Within r²SCAN, GeSe (space group P213, #198) is found to have a compression modulus of 20 GPa. Experiment gives GeSe (Pnma) a bulk modulus of 37.9 GPa. B4MoRe3 (space group P-6m2, #187) was studied in r²SCAN, where its compression modulus equals 343 GPa. Within r²SCAN, Ag2HgGeS4 (space group I-4) is found to have a compression modulus of 60 GPa. CoIn2Zn (space group P42/mnm, #136) was studied in r²SCAN, where its compression modulus equals 90 GPa. Nb2Ni3RhZn2 (space group Pn-3m, #224) was studied in r²SCAN, where its compression modulus equals 201 GPa. Within r²SCAN, LiN3 (space group C2/m) is found to have a compression modulus of 40 GPa. When it is measured, the bulk modulus is 19.1 GPa (equation of state). BaSe7Tl4 (space group Pmn21, #31) was studied in r2SCAN+rVV10, where its compression modulus equals 24 GPa. Within r²SCAN, TiFeCo4Si2 (space group P4/mmm) is found to have a compression modulus of 223 GPa.